{"formula": "Si3Ge5", "sg": "Pmm2", "xc": "r2SCAN", "volume [Å³ per atom]": 22}
{"formula": "Fe₃Ni₃SbAs₂", "sg": "No. 189", "xc": "rev-vdW-DF2", "remark": "not the ground state", "volume [Å³ per atom]": 13}
{"formula": "IrPt₃", "sg": "No. 221", "xc": "r2SCAN", "volume [Å³ per atom]": 15}
{"formula": "alpha-Sn", "sg": "Fd-3m", "xc": "PET-MAD-S 1.6 (machine-learned potential)", "volume [Å³ per atom]": 36, "experiment": "volume 34.19 Å³/atom (diffraction)"}
{"formula": "HfRuI₆", "sg": "No. 162", "xc": "r²SCAN+D3(BJ)", "volume [Å³ per atom]": 36}
{"formula": "MoNi₅", "sg": "No. 65", "case": "at a pressure of 8 GPa", "xc": "HSE06", "volume [Å³ per atom]": 11}
{"formula": "VFeIrPt", "sg": "No. 47", "xc": "vdW-DF2", "remark": "doubtful", "volume [Å³ per atom]": 15}
{"formula": "TaTiWMo", "sg": "No. 216", "xc": "LDA", "volume [Å³ per atom]": 16}
{"formula": "SrCaZr2O6", "sg": "Imm2", "xc": "PBEsol", "volume [Å³ per atom]": 13}
{"formula": "Zr₂V₃Ir", "sg": "No. 166", "xc": "HSEsol", "volume [Å³ per atom]": 16}
{"formula": "Ti₃S₅Te", "sg": "No. 157", "xc": "r²SCAN+rVV10", "volume [Å³ per atom]": 21}
{"formula": "Pb₃S₂Se", "sg": "No. 123", "xc": "SevenNet-l3i5 (machine-learned potential)", "volume [Å³ per atom]": 28}